| Crystal | Space group | Case | expt. | Method | Bulk modulus [GPa] |
|---|---|---|---|---|---|
| MoNbTi2N4 | Cmmm | - | - | PBEsol | 325 |
| cubic trivanadium silicide | - | - | bulk modulus 171 GPa (300 K) | PET-OMAD-S (machine-learned potential) | 188 |
| MoWC | R3m | - | - | SevenNet-l3i5 (machine-learned potential) | 240 |
| fcc iridium | Fm-3m | - | bulk modulus 355 GPa (fcc) | PBE | 361 |
| Ni3Ti2S2 | R-3m | - | - | r2SCAN | 137 |
| 2H-tin disulfide | - | - | bulk modulus 29 GPa (berndtite, single crystal, isothermal, linear P-V fit to 5 GPa, static compression) | PBE+D3(BJ) | 37 |
| ZnCdS2 | R3m | - | - | PET-OMAD-S (machine-learned potential) | 66 |
| LaPb3Te4 | Pm-3m | - | - | PBEsol | 46 |
| Ti3TaC4 | Pm-3m | - | - | PBEsol | 289 |
| iridium oxide | P4_2/mnm | at 6 GPa | - | PBEsol | 330 |
| Bi2Mg2Ba | P-3m1 | - | - | AM05 | 36 |
| NbTaC2 | P4/mmm | - | - | r2SCAN | 324 |
| CaPt5 | P6/mmm | - | - | PBEsol | 193 |
| AlCuTi2 | P4/mmm | - | - | PET-OMAD-S (machine-learned potential) | 117 |
| rock-salt potassium bromide | Fm-3m | - | bulk modulus 15.5 GPa (298 K) | LDA | 21 |
| ruthenium diselenide | Pnnm | - | - | PET-OMAD-S (machine-learned potential) | 134 |